Simulation summary

- ZrAgAl [P-6m2], -1.5% uniaxial strain along [0001]: LAK density of states within about 0.2 eV of the Fermi level 0.570 states/eV per atom, mean Fermi velocity 3.963 10⁵ m/s, energy relative to the unstrained cell 0.837 meV/atom, uniaxial stress, positive in tension -1.238 GPa
- Cu2Al3 [P-3m1]: PET-MAD-S 1.6 (machine-learned potential) lowest optical phonon at the zone centre (negative if imaginary) 127.2 cm⁻¹
- PtNi5 [P-6m2]: DFT (PBEsol) density of states within about 0.2 eV of the Fermi level 1.978 states/eV per atom, spin polarisation near the Fermi level -81.67 %, largest spin moment on one atom 0.727 μB
- Mg5ZnO6 [P-6m2]: r2SCAN meta-GGA mean lattice thermal conductivity at 300 K 30.65 W/(m K), lattice thermal conductivity across the c axis at 300 K 29.59 W/(m K), lattice thermal conductivity along the c axis at 300 K 32.77 W/(m K), mean lattice thermal conductivity at 300 K with a single isotope of each element 32.00 W/(m K)
- Sr2LaTaO6 [C2/m]: DFT (PBEsol) mean electron mass 0.76 m_e
- ordered Al0.75Ga0.25N [P6_3mc]: DFT (PBEsol) highest zone-centre vibration of the computed cell 727.2 cm⁻¹, energy of mixing from AlN and GaN in the P63mc structure 2.938 meV/atom
- GaAlAsSb [P3m1], at 4 GPa: MS2 calculated smallest direct gap 0.837 eV
- MgAl2S4 (magnesium thioaluminate) [P-42m]: MS2 calculated band gap 3.5 eV; vs observed: MgAl2S4 (Pnma): optical gap = 4.33 eV (at 13 K, by optical absorption, on a single crystal)